- fluorite-type PtSn2: AM05 computed band gap 0.00 eV
- La2Mn2O3Se2 (space group I4/mmm), spins alternating (101) planes: PBE density 6.058 g/cm³, mean distance to the nearest neighbour 2.367 Å
- h-BN, -0.8% uniaxial strain along [0001]: PBE0@PBE computed band gap 5.44 eV; vs measured: unstrained BN (hexagonal, P63/mmc): band gap 6.0 eV (direct)
- cubic PbZrO3 (space group Pm-3m): MS2 formation energy -2.48 eV per atom
- Rb2MgC2O6 (space group R-3m): PW91 (remark: doubtful: it includes the strain energy of another functional's geometry) formation energy -1.91 eV per atom
- NbVO5 (space group Cm), -1.6% biaxial strain in the (001) plane: PBEsol (remark: doubtful) hole mass (harmonic mean over directions) 2.403 m_e
- cubic CaF2, +1% biaxial strain in the (001) plane: WC (remark: without LO-TO splitting) highest zone-center phonon 329 cm⁻¹; vs measured: unstrained CaF2 (fluorite, Fm-3m): highest zone-centre phonon 320 cm⁻¹ (Raman spectroscopy)
- Pb2TiSnO6 (space group P4mm): PBEsol hole mass (harmonic mean over directions) 0.659 m_e
- LaAgSeTe (space group P2_1/c): PBEsol+D3(BJ) hole mass (harmonic mean over directions) 0.302 m_e, shear modulus (Hill average) 30.24 GPa, Young's modulus (Hill average) 78.12 GPa, Poisson's ratio (Hill average) 0.292, longitudinal speed of sound in a polycrystal 3.681 km/s
- PbSn4SeTe4 (space group I4/mmm), +1% biaxial strain in the (001) plane: PBEsol strain normal to the (001) plane -0.098 %
- TaWN2 (space group P-6m2): SCAN volume 10.4 Å³ per atom
- wurtzite SiC, +3% biaxial strain in the (0001) plane: GFN1-xTB (tight binding) energy relative to the unstrained cell 29.39 meV/atom, mean in-plane stress, positive in tension 13.18 GPa
- AgCuN (space group P6_3/mmc): r2SCAN density of states within about 0.2 eV of the Fermi level 0.600 states/eV per atom
- TiNb3Si2C6 (space group P3m1): PET-OMAD-S (machine-learned potential) lowest optical phonon at the zone centre (negative if imaginary) 54.09 cm⁻¹
- 2H-AlCuO2 (space group P6_3/mmc), at 3 GPa: LAK volume 10.0 Å³ per atom; vs measured: AlCuO2 (P63/mmc) at ambient pressure: volume 9.99 Å³/atom (diffraction)
- Mg3ZnGe2O8 (space group R-3m): rigid-ion Morse (force field) (remark: without LO-TO splitting) highest zone-center phonon 881 cm⁻¹
- MnMoPAs (space group P3m1): WC (remark: not the ground state) density of states within about 0.2 eV of the Fermi level 0.590 states/eV per atom, mean Fermi velocity 3.281 10⁵ m/s, spin polarisation near the Fermi level 3.41 %, largest spin moment on one atom 1.809 μB
- Ga4Te3S (space group P3m1), -1% biaxial strain in the (0001) plane: PBE+D3 energy relative to the unstrained cell 1.656 meV/atom, mean in-plane stress, positive in tension -0.885 GPa
- AuZn2 (space group I4/mmm), +1.5% uniaxial strain along [110]: PBEsol mean transverse strain -0.441 %
- 2H-MoTe2 (space group P63/mmc), -1% biaxial strain in the (0001) plane: GW (G0W0@LDA) computed band gap 1.04 eV; vs measured: unstrained MoTe2 (P63/mmc): band gap 1.0 eV (single crystal, resistivity versus temperature)
- NiAg (space group R-3m): r2SCAN density of states within about 0.2 eV of the Fermi level 0.900 states/eV per atom, mean Fermi velocity 3.994 10⁵ m/s, spin polarisation near the Fermi level -62.96 %, largest spin moment on one atom 0.562 μB
- HgZn3S4 (space group P3m1), +1.5% biaxial strain in the (0001) plane: PBE lattice constant a 3.987 Å, lattice constant c 12.90 Å, density 4.908 g/cm³, mean distance to the nearest neighbour 2.389 Å, shortest distance from Hg to its first shell of neighbours 2.548 Å, longest distance from Hg to its first shell of neighbours 2.559 Å
- Sn5C3 (space group P-43m): LDA shear modulus (Hill average) 52.57 GPa, Young's modulus (Hill average) 133.9 GPa, elastic constant C11 152.3 GPa, elastic constant C12 71.91 GPa, elastic constant C44 62.91 GPa, Poisson's ratio (Hill average) 0.274
- Nb3Mn2Al13 (space group Cmmm): PBE lattice constant a 3.824 Å, lattice constant b 38.04 Å, lattice constant c 3.801 Å